Computed values

crystal & symmetry & functional & remark & result & measured \\
\hline
triclinic CuNi$_{2}$CrO$_{6}$ & No. 2 & r²SCAN+U & the magnetic order is undecided & maximum local magnetic moment 1.67 μB; magnetization 0.17 T; energy of the lowest non-ferromagnetic order relative to the ferromagnetic state -52 meV per magnetic atom & - \\
monoclinic Ti$_{6}$Mn$_{9}$BeGa$_{2}$ & No. 5 & r2SCAN meta-GGA & the magnetic order is undecided & maximum local magnetic moment 3.12 μB; magnetization 0.36 T; abs((N_↑ − N_↓)/(N_↑ + N_↓)) at E$_{F}$ 2 % & - \\
rhombohedral Ba$_{2}$SrFeN$_{3}$ & No. 148 & r2SCAN meta-GGA & - & maximum local magnetic moment 1.59 μB; magnetization 0.00 T; energy of the lowest non-ferromagnetic order relative to the ferromagnetic state -36 meV per magnetic atom & - \\
CaCr2O4 & Pmmn & r²SCAN+U & - & maximum local magnetic moment 2.43 μB; magnetization 0.00 T; energy of the lowest non-ferromagnetic order relative to the ferromagnetic state -42 meV per magnetic atom & CaCr2O4 (Pnma): ordered moment = 2.88 μB (for Cr, 1.5 K, neutron powder diffraction) \\
tetragonal Mg$_{2}$MnAl$_{2}$ & No. 139 & r2SCAN meta-GGA & - & maximum local magnetic moment 3.30 μB; magnetization 0.45 T; abs((N_↑ − N_↓)/(N_↑ + N_↓)) at E$_{F}$ 10 %; energy of the lowest non-ferromagnetic order relative to the ferromagnetic state 27 meV per magnetic atom & - \\
TiV2O6 & Pbcn & r²SCAN+U & the magnetic order is undecided & maximum local magnetic moment 0.79 μB; magnetization 0.26 T; energy of the lowest non-ferromagnetic order relative to the ferromagnetic state 1 meV per magnetic atom & - \\
ErNi2ScO5 & P-1 & r²SCAN+U & 4f moments left out & maximum local magnetic moment 1.67 μB; magnetization 0.00 T; energy of the lowest non-ferromagnetic order relative to the ferromagnetic state -79 meV per magnetic atom & - \\
orthorhombic manganese(IV) oxide (MnO$_{2}$) & No. 60 & r²SCAN+U+rVV10 & - & maximum local magnetic moment 2.50 μB; magnetization 0.00 T; energy of the lowest non-ferromagnetic order relative to the ferromagnetic state -15 meV per magnetic atom & MnO2 (rutile, P42/mnm): ordered moment = 2.34 μB (for Mn, neutron scattering) \\
Mn$_{2}$GaC MAX phase & - & r2SCAN meta-GGA & - & maximum local magnetic moment 2.38 μB; magnetization 0.00 T; abs((N_↑ − N_↓)/(N_↑ + N_↓)) at E$_{F}$ 0.00 %; energy of the lowest non-ferromagnetic order relative to the ferromagnetic state -21 meV per magnetic atom & Mn2GaC (P63/mmc): ordered moment = 1.51 μB (film, 150 nm, for Mn, 300 K, neutron diffraction) \\
trigonal TiTaCr & No. 156 & r2SCAN meta-GGA & - & maximum local magnetic moment 0.95 μB; magnetization 0.01 T; abs((N_↑ − N_↓)/(N_↑ + N_↓)) at E$_{F}$ 10 % & - \\
hexagonal BaAl$_{8}$V$_{4}$O$_{17}$ & No. 194 & r²SCAN+U & - & maximum local magnetic moment 2.10 μB; magnetization 0.00 T; energy of the lowest non-ferromagnetic order relative to the ferromagnetic state -462 meV per magnetic atom & - \\
rhombohedral NaGaCr$_{2}$O$_{4}$ & No. 160 & r²SCAN+U & the magnetic order is undecided & maximum local magnetic moment 2.47 μB; magnetization 0.00 T; abs((N_↑ − N_↓)/(N_↑ + N_↓)) at E$_{F}$ 0.00 %; energy of the lowest non-ferromagnetic order relative to the ferromagnetic state -27 meV per magnetic atom & - \\
monoclinic LiMgCo$_{3}$Sn$_{3}$ & No. 12 & r2SCAN meta-GGA & - & maximum local magnetic moment 1.62 μB; magnetization 0.34 T; abs((N_↑ − N_↓)/(N_↑ + N_↓)) at E$_{F}$ 17 %; energy of the lowest non-ferromagnetic order relative to the ferromagnetic state 4.8 meV per magnetic atom & - \\
Mn3SiSe5 & Pmn21 & r²SCAN+rVV10 & - & maximum local magnetic moment 4.38 μB; magnetization 0.00 T; energy of the lowest non-ferromagnetic order relative to the ferromagnetic state -104 meV per magnetic atom & - \\
cubic Ti$_{3}$Fe$_{5}$Co$_{4}$Si$_{4}$ & No. 225 & r2SCAN meta-GGA & - & maximum local magnetic moment 2.93 μB; magnetization 0.00 T; abs((N_↑ − N_↓)/(N_↑ + N_↓)) at E$_{F}$ 0.00 %; energy of the lowest non-ferromagnetic order relative to the ferromagnetic state -4 meV per magnetic atom & - \\
trigonal Ni$_{16}$O$_{31}$F & No. 156 & r2SCAN meta-GGA & the magnetic order is undecided & maximum local magnetic moment 0.34 μB; magnetization 0.02 T; energy of the lowest non-ferromagnetic order relative to the ferromagnetic state 0.0 meV per magnetic atom & - \\